First-principles data

1. CaHfO$_{2}$F$_{2}$(11-20) surface [R3m, #160], 7.3-Å-thick slab: PBE ionization energy 5.95 eV
2. MgGa2O4 [I41/amd], Li substituting for Mg, 1 in 4: PBE lattice constant a 5.963 Å, lattice constant c 8.478 Å, mean distance from the doped site to its 4 nearest neighbours 2.002 Å, change in volume per atom -0.307 %
3. rhombohedral BiI$_{3}$, 2D slab, 2-layer: PBEsol+D3 ionization energy 6.40 eV; vs experimental value: BiI3 (R-3): ionisation energy 6 eV (film, ultraviolet photoelectron spectroscopy)
4. fluorite-type PtAl2 [Fm-3m], (110) surface, 8.4 Å film: PW91 work function 4.50 eV
5. NbN(110) surface [I4$_{1}$md, #109], 7.2-Å-thick slab: PET-OMat-S (machine-learned potential) surface energy 2.56 J/m2
6. Mg3H2Cl4, (100) film, about 7 Å thick (on the ordered crystal's own axes): HSE06@PBE electron affinity 2.60 eV
7. Fe$_{3}$Co$_{2}$Ni(110) surface [P4/mmm, #123], 8.1-Å-thick slab: PBE surface energy 2.04 J/m2
8. In$_{4}$NSb$_{3}$ [Amm2, #38], silicon incorporated on the antimony sublattice (site 2 of 2), 16.7% Si substitution: LDA density of states within about 0.4 eV of the Fermi level 0.350 states/eV per atom